Computed values

Crystal & Symmetry & Case & experimental value & Functional & Remark & Result \\
\hline
CsY5S8 & C2/m & - & - & MS-B86bl & doubtful: it includes the strain energy of another functional's geometry & E_form -2.09 eV per atom \\
monoclinic CsAgAu2Se2 (cesium silver gold selenide) & C2/m & (001)-plane biaxial strain: +1.6%, cell clamped out of plane & - & DFT (r2SCAN) & - & hole effective mass m_h* harmonically averaged over directions 0.526 m0; energy difference ΔE with respect to the unstrained lattice 1.701 meV per atom; mean in-plane stress (negative in compression) 0.549 GPa \\
rhombohedral Sc-Pd-In compound Sc4Pd3In & R-3m & - & - & hybrid DFT (HSE06) & - & volume 19.1 Å^3/atom \\
monoclinic ZrTi3Co2Ni2Ge4 & Pm & at p = 1.5 GPa & - & hybrid DFT (HSE06) & - & near-Fermi-level density of states (DOS, window half-width ≈ 0.4 eV) 0.441 states/eV per atom \\
trigonal Cd7BeS6Se2 & P3m1 & biaxial ε_∥ = +1%, (11-20) plane & - & hybrid DFT (HSE06) & - & calculated lowest direct band-gap energy E_dir 1.583 eV; energy difference ΔE with respect to the unstrained lattice 1.129 meV per atom; mean in-plane stress (negative in compression) 0.856 GPa \\
monoclinic Ag3LaGa2O6 (silver lanthanum gallium oxide) & C2/m & +2% uniaxial strain parallel to [100] & - & DFT (r2SCAN) & - & calculated lowest direct band-gap energy E_dir 1.377 eV \\
trigonal SnV2S5Te & P3m1 & - & - & r²SCAN+D3(BJ) & - & magnetic moment per atom 0.22 μ_B/atom \\
monoclinic CaOF & C2/m & - & - & HSEsol+SOC & - & volume 12.7 Å^3/atom \\
cubic Li3BiO4 (lithium bismuth oxide) & I-43m & - & - & DFT (PBEsol) & - & absorption edge at α = 10 μm⁻¹ 1.921 eV; reflectance at 589 nm 17.94 %; refractive index at a wavelength of 589 nm 2.347; imaginary refractive index (589 nm) 0.488; refractive index at a wavelength of 193 nm 2.138; imaginary refractive index (193 nm) 1.473 \\
TaNbCo4 & F-43m & - & - & MACE-MPA-0 (machine-learned potential) & without LO-TO splitting & highest Γ-point phonon frequency 324 1/cm \\
cubic Sc2Hg3Sb4 (scandium mercury antimonide) & P-43m & - & - & revTPSS & - & hole effective mass m_h* harmonically averaged over directions 0.121 m0 \\
Fe3C & R-3c & spins up-up-down & Fe3C (cementite, Pnma): saturation moment per atom 1.2 μB (291 K, average per Fe atom at 18 C) & DFT (PBEsol) & - & magnetic moment per atom 0.35 μ_B/atom \\
Ti2InN MAX phase & - & (10-10)-plane biaxial strain: +1.6%, cell clamped out of plane & unstrained Ti2InN (Cr2AlC type, P63/mmc): band gap 0 eV (a metal, no gap) & DFT (PBEsol) & - & calculated E_gap 0.00 eV \\
tetragonal Ti-Mn-Co compound TiMnCo6 & P4/mmm & biaxial ε_∥ = +0.5%, (001) plane & - & DFT (LDA) & - & calculated E_gap 0.00 eV \\
monoclinic CaMg3Ge8O20 & Pm & - & - & MACE-MPA-0 (machine-learned potential) & - & E_form -2.09 eV per atom \\
monoclinic Cs4Rb4ZnHgBi4 & C2/m & at p = 0.5 GPa & - & DFT (r2SCAN) & - & average electron effective mass 0.25 m0 \\
hexagonal germanium oxide & - & -3% uniaxial strain parallel to [0001] & - & DFT (r2SCAN) & doubtful & hole effective mass m_h* harmonically averaged over directions 3.791 m0 \\
trigonal yttrium oxide fluoride & - & - & volume 13.10 Å³/atom (diffraction) & r²SCAN+D3(BJ) & - & volume 13.0 Å^3/atom \\
orthorhombic SnVF5 (tin vanadium fluoride) & Immm & ↑↓↑↓ spin stacking of (001) planes & - & hybrid DFT (HSE06) & doubtful: it includes the strain energy of another functional's geometry & energy difference E − E_FM (reference initialized as FM) 0.13 meV per V atom \\
trigonal In5Ga3Se8 (indium gallium selenide) & P3m1 & - & - & r²SCAN+D3(BJ) & - & E_form -0.65 eV per atom \\
orthorhombic Au-Pd compound AuPd3 & Cmmm & - & - & PBEsol+SOC & - & near-Fermi-level density of states (DOS, window half-width ≈ 0.2 eV) 1.487 states/eV per atom \\
Ag3SO4F & P-43m & - & - & SevenNet-0 (machine-learned potential) & without LO-TO splitting & highest Γ-point phonon frequency 965 1/cm \\
tetragonal Ca-In-Bi compound Ca2InBi5 & I4/mmm & - & - & MS-PBEl & - & near-Fermi-level density of states (DOS, window half-width ≈ 0.2 eV) 0.502 states/eV per atom \\
monoclinic TiMoReSe6 (titanium molybdenum rhenium selenide) & Cm & biaxial ε_∥ = -3.6%, (010) plane & - & r²SCAN+rVV10 & - & calculated E_gap 0.00 eV \\